Simulation summary

compound  space group  method  result  observed
Cs4KLiFe2F12  R-3m, #166  r2SCAN+U shifted to the HSE06 gap  refractive index at long wavelengths 1.51; electronic permittivity 2.28; refractive index at 589 nm 1.52; birefringence at long wavelengths 0.003; birefringence at 589 nm 0.003; Abbe number 64  -
C4H8N2O3  P21/c, #14  r2SCAN+rVV10 shifted to the HSE06 gap  refractive index at long wavelengths 1.62; electronic permittivity 2.62; refractive index at 589 nm 1.63; birefringence at long wavelengths 0.188; birefringence at 589 nm 0.199; Abbe number 55  -
NaBaEuSi3O9  P212121, #19  r2SCAN shifted to the HSE06 gap  refractive index at long wavelengths 1.63; electronic permittivity 2.65; refractive index at 589 nm 1.64; birefringence at long wavelengths 0.015; birefringence at 589 nm 0.017; Abbe number 60  -
Ca3Ce2TiAs6  C2/m, #12  r2SCAN shifted to the HSE06 gap  refractive index at long wavelengths 4.00; electronic permittivity 16.0; refractive index at 589 nm 3.11; birefringence at long wavelengths 0.553; birefringence at 589 nm 0.040; onset of direct absorption at 1 per μm 1.16 eV  -
lutetium tantalate  I41/a, #88  r2SCAN shifted to the HSE06 gap  refractive index at long wavelengths 2.06; electronic permittivity 4.25; refractive index at 589 nm 2.09; birefringence at long wavelengths 0.069; birefringence at 589 nm 0.074; Abbe number 46  LuTaO4 (M'-type fergusonite, P2/a, P2/c): electronic permittivity 4.18 (ceramic, 300 K, infrared reflectivity fit)
Cs3Tl3VBr8  R-3m, #166  r2SCAN+U+rVV10 shifted to the HSE06 gap  refractive index at long wavelengths 1.81; electronic permittivity 3.28; refractive index at 589 nm 1.86; birefringence at long wavelengths 0.006; birefringence at 589 nm 0.009; Abbe number 24  -
K2Co3S4  Fmmm, #69  r2SCAN shifted to the HSE06 gap  refractive index at long wavelengths 2.51; electronic permittivity 6.28; refractive index at 589 nm 2.79; birefringence at long wavelengths 0.336; birefringence at 589 nm 0.528; onset of direct absorption at 1 per μm 2.91 eV  -
TlRuH2Cl8  P-1, #2  r2SCAN+rVV10 shifted to the HSE06 gap  refractive index at long wavelengths 2.10; electronic permittivity 4.40; refractive index at 589 nm 2.29; birefringence at long wavelengths 0.499; birefringence at 589 nm 0.761; onset of direct absorption at 1 per μm 2.42 eV  -
Gd3InO6  R-3, #148  r2SCAN shifted to the HSE06 gap  refractive index at long wavelengths 1.95; electronic permittivity 3.82; refractive index at 589 nm 1.99; birefringence at long wavelengths 0.010; birefringence at 589 nm 0.011; Abbe number 40  -
Na2H2S  I4/mmm, #139  r2SCAN shifted to the HSE06 gap  refractive index at long wavelengths 1.84; electronic permittivity 3.40; refractive index at 589 nm 1.90; birefringence at long wavelengths 0.163; birefringence at 589 nm 0.191; Abbe number 20  -
AgFe(CO3)2  R-3, #148  r2SCAN+U shifted to the HSE06 gap  refractive index at long wavelengths 1.97; electronic permittivity 3.88; refractive index at 589 nm 2.14; birefringence at long wavelengths 0.217; birefringence at 589 nm 0.218; onset of direct absorption at 1 per μm 2.69 eV  -
BaBiS3  P212121  r2SCAN+rVV10 shifted to the HSE06 gap  refractive index at long wavelengths 2.75; electronic permittivity 7.54; refractive index at 589 nm 3.25; birefringence at long wavelengths 0.204; birefringence at 589 nm 0.593; onset of direct absorption at 1 per μm 2.14 eV  -
FrLiMnS2  I-4m2, #119  r2SCAN+rVV10 shifted to the HSE06 gap  refractive index at long wavelengths 2.09; electronic permittivity 4.35; refractive index at 589 nm 2.16; birefringence at long wavelengths 0.098; birefringence at 589 nm 0.124; Abbe number 19  -
Na2LiRhH4  Cmcm, #63  r2SCAN shifted to the HSE06 gap  refractive index at long wavelengths 2.47; electronic permittivity 6.08; birefringence at long wavelengths 1.229; birefringence at 589 nm 0.470; onset of direct absorption at 1 per μm 1.51 eV; calculated onset above band gap 0.06 eV  -
Na3Li2AlSi2O8  Cmce, #64  r2SCAN shifted to the HSE06 gap  refractive index at long wavelengths 1.55; electronic permittivity 2.40; refractive index at 589 nm 1.56; birefringence at long wavelengths 0.003; birefringence at 589 nm 0.004; Abbe number 67  -
Ag2ScGaS4  I-4  r2SCAN shifted to the HSE06 gap  refractive index at long wavelengths 2.40; electronic permittivity 5.77; refractive index at 589 nm 2.57; birefringence at long wavelengths 0.017; birefringence at 589 nm 0.013; Abbe number 11  -